First-principles data

When CdMgSSe in P3m1 is calculated with MACE-MPA-0 (machine-learned potential), the volume is 27 Å³/atom. When Ni2LiP2 in I4/mmm is calculated with SG4, the volume is 13 Å³/atom. As measured, Ni2LiP2 (I4/mmm) has a volume of 13.04 Å³/atom (diffraction). We ran r2SCAN meta-GGA on SnCu3 in P63/mmc (+3% equibiaxial strain in (11-20)) and found that its volume is 14 Å³/atom. Experimentally, unstrained SnCu3 (Cmcm) has a volume of 14.27 Å³/atom (293 K, diffraction). We ran PET-OMat-S (machine-learned potential) on GeSi2 in I41/amd (ε_[100] = +2%, uniaxial) and found that its volume is 22 Å³/atom. When AlB2-type HfB2 in P6/mmm (-3% uniaxial strain along [11-20]) is calculated with r2SCAN meta-GGA, the volume is 10 Å³/atom. Experiment gives unstrained HfB2 (P6/mmm) a volume of 9.90 Å³/atom (diffraction). We ran PET-OMat-S (machine-learned potential) on La5YAu4Hg2 in I4mm and found that its volume is 27 Å³/atom. We ran r2SCAN meta-GGA on La3Cd2Sn2 in Immm and found that its volume is 31 Å³/atom. We ran r2SCAN+SOC on Zn2Ta3Zr in Fmm2 and found that its volume is 17 Å³/atom. When Sn2CdMgP2As2 in P1 is calculated with HSE06 hybrid DFT, the volume is 27 Å³/atom. When SrBa2As2O8 in R-3m is calculated with vdW-DF3-opt2, the volume is 15 Å³/atom. We ran HSE06 hybrid DFT on AlGaIn2P3Sb in Cm (+1% equibiaxial strain in (001)) and found that its volume is 25 Å³/atom. When TlLi3 in Fm-3m (under 1.5 GPa) is calculated with SCAN, the volume is 17 Å³/atom. As measured, TlLi3 (Fm-3m) at ambient pressure has a volume of 18.55 Å³/atom (diffraction). When LaInAl3 in I4mm is calculated with DFT-LDA, the volume is 22 Å³/atom. When ScHg2CuTe4 in Cm is calculated with DFT (PBEsol), the volume is 32 Å³/atom. When CoLaO3 in R-3c is calculated with HSE06 hybrid DFT, the volume is 11 Å³/atom. In experiments on CoLaO3 (Pm-3m), the volume is 11.15 Å³/atom (diffraction). When Be2Mg2Se3S in Cm is calculated with r2SCAN meta-GGA, the volume is 21 Å³/atom. When Ni2HfSi3 in P-4m2 is calculated with SevenNet-l3i5 (machine-learned potential), the volume is 15 Å³/atom. We ran MACE-MPA-0 (machine-learned potential) on Co3NbS4 in P-43m (remark: not the ground state) and found that its volume is 18 Å³/atom. When CuScTe2 in R3m is calculated with MACE-MPA-0 (machine-learned potential), the volume is 27 Å³/atom. We ran r2SCAN meta-GGA on Sc2CaB2O7 in R32 (under 2 GPa) and found that its volume is 15 Å³/atom. We ran BEEF-vdW on γ-InSe (-3% equibiaxial strain in (0001)) and found that its volume is 32 Å³/atom. When Al3InP3Sb in Pmm2 (-1.5% equibiaxial strain in (001)) is calculated with PET-OMAD-S (machine-learned potential), the volume is 23 Å³/atom. We ran DFT (PBEsol) on Al3In5N8 in Cm and found that its volume is 13 Å³/atom. We ran PET-MAD-S 1.6 (machine-learned potential) on CsCl-type InPd and found that its volume is 18 Å³/atom. We ran WC on GeSiC in Imm2 (ε_[100] = +1.5%, uniaxial) and found that its volume is 14 Å³/atom. When Sc6Pd3LiAg2 in Immm is calculated with r2SCAN meta-GGA, the volume is 19 Å³/atom. We ran DFT (PBEsol) on Al5GaN5P in P3m1 (+3% equibiaxial strain in (0001)) and found that its volume is 12 Å³/atom. When MoZrCN in P-6 is calculated with DFT (PBEsol), the volume is 12 Å³/atom. When Zn6CdPbSe8 in P-42m is calculated with PET-OMat-S (machine-learned potential), the volume is 26 Å³/atom. When Ag2LiCsBr4 in I222 is calculated with mBEEF, the volume is 35 Å³/atom. When Bi2CuNi in P-3m1 is calculated with GAM, the volume is 22 Å³/atom. We ran HSE06 hybrid DFT on Ga3AlP2Sb2 in P3m1 and found that its volume is 24 Å³/atom.